First-principles data

BeRbP [No. 194] by r2SCAN -> E$_{f}$ -0.50 eV per atom
MnTa$_{3}$ [No. 65] by PBEsol -> cell volume per atom 15.9 Å3/atom
Mg2Si [Fm-3m], at 3 GPa by revTPSS (remark: doubtful: the gap is so narrow that the bands may be crossed or inverted) -> theoretical band gap 0.02 eV; vs measured: Mg2Si (Fm-3m) at ambient pressure: band gap = 0.77 eV (extrapolated to 0 K)
Al$_{4}$InP$_{5}$ [No. 44] by PBEsol -> bulk modulus K 83 GPa